Calculated properties

Calculations on orthorhombic PdGe with PET-OMat-S (machine-learned potential) yield a mean atomic volume of 16.6 Å^3/atom. Measurements on it find a volume of 15.75 Å³/atom (diffraction).
Calculations on Ta2TiGe2Si4 (C222) with PBE yield a mean atomic volume of 15.1 Å^3/atom.
Calculations on Zr3TiSe8 (Pmm2) with PBE+D3(BJ) yield a mean atomic volume of 25.0 Å^3/atom.
Calculations on Na2MgSe2 (P-4m2) with PBEsol yield a mean atomic volume of 27.8 Å^3/atom.
Calculations on laffittite (AgHgAsS3) with r2SCAN yield a mean atomic volume of 22.7 Å^3/atom. As measured, it has a volume of 21.86 Å³/atom (diffraction).
Calculations on WRuP2 (Pmn2_1) with PET-MAD-S 1.6 (machine-learned potential) yield a mean atomic volume of 14.0 Å^3/atom.
With MACE-MPA-0 (machine-learned potential), we obtain for TiV3Co8Sn4 (Pm-3m) a mean atomic volume of 13.6 Å^3/atom.
Calculations on Sr-åkermanite (Sr2MgSi2O7) with PBEsol yield a mean atomic volume of 13.8 Å^3/atom. In experiments on it, the volume is 13.81 Å³/atom (293 K, diffraction).